Calculated properties

At the DFT-PBEsol level, NbSi₈TaTi₂ in Cm, #8 ([001] axis strained uniaxially by +1%) shows an electronic density of states near the Fermi level (within about 0.4 eV) of 0.409 states/eV per atom, a ΔE vs. the undeformed cell of 0.675 meV per atom and a longitudinal stress in uniaxial tension (+) or compression (−) of 1.628 GPa.
At the DFT (LDA) level, a nanosheet of OPb (remark: doubtful) shows a harmonic average of the effective mass of holes over crystal directions of 0.626 mₑ.
At the GW (G0W0 from LDA) level, S₄SnTi in P-3m1, #164 shows a computed minimum direct band gap of 1.444 eV.
At the SevenNet-l3i5 (machine-learned potential) level, FeMnTa₂ in P4/mmm, #123 shows a K0 of 222 GPa.
According to DFT-PBE, NiPdPt₂Si₄ in Pm, #6 ((100) plane strained biaxially by +1.2%) has a unit cell dimension a of 5.441 angstrom, a unit cell dimension b of 3.586 angstrom, a c-axis lattice parameter of 6.043 angstrom, a density of 9.402 g/cm³, a nearest-neighbor distance averaged over all atoms of 2.404 angstrom and a shortest bond length from Si to its first coordination sphere of 2.367 angstrom.
According to DFT-PBEsol, Ti3Ta2Pt4Cu in P4mm has a formation energy from the elements of -0.6 eV/atom.
At the DFT-PBEsol level, CsCl-type RbBr in Pm-3m (remark: without LO-TO splitting) shows a top zone-centre optical mode of 75 1/cm. Experimentally, RbBr (Fm-3m) has a highest zone-centre phonon of 88 cm⁻¹ (film, far-infrared transmission).
At the PET-OMAD-S (machine-learned potential) level, VWGeSi3 in Amm2 shows a K0 of 188 GPa.